First-principles data

When Ga$_{2}$Mn$_{3}$O$_{8}$ [C2/m, #12] is calculated with r2SCAN+U, the volume is 10.9 Å³/atom.

We ran r²SCAN on AlCuSe$_{4}$Si [I$\bar{4}$, #82] and found that its volume is 23.2 Å³/atom.

When B$_{2}$CaO$_{6}$Sn [R$\bar{3}$, #148] is calculated with r²SCAN, the volume is 11.0 Å³/atom. When B2CaO6Sn (R-3) is measured, the volume is 10.96 Å³/atom (diffraction).

We ran r²SCAN on Li$_{6}$O$_{6}$U [R$\bar{3}$m, #166] and found that its volume is 11.4 Å³/atom. Measurements on it find a volume of 11.35 Å³/atom (diffraction).

When CaMnO$_{6}$Sr$_{3}$ [R$\bar{3}$c, #167] is calculated with r2SCAN+U, the volume is 13.8 Å³/atom.

We ran r²SCAN on NOSe$_{2}$Y$_{3}$ [C2/m, #12] and found that its volume is 20.8 Å³/atom.

When MgN$_{2}$Ti [Pnma, #62] is calculated with r²SCAN, the volume is 11.4 Å³/atom.

When BaCr$_{2}$S$_{4}$ [Pmmn, #59] is calculated with r²SCAN, the volume is 22.8 Å³/atom.

When La2ScTaO7 [Imma] is calculated with r²SCAN, the volume is 13.8 Å³/atom.

When Fe$_{2}$S$_{3}$Tl [P2$_{1}$/m, #11] is calculated with r²SCAN, the volume is 23.1 Å³/atom. When Fe2S3Tl (Cmcm) is measured, the volume is 22.03 Å³/atom (diffraction).

We ran r²SCAN on KLi6TaO6 [R-3m] and found that its volume is 9.9 Å³/atom.

When Cu2Fe5(PO4)6 [P-1] is calculated with r2SCAN+U, the volume is 11.1 Å³/atom. As measured, it has a volume of 10.98 Å³/atom (diffraction).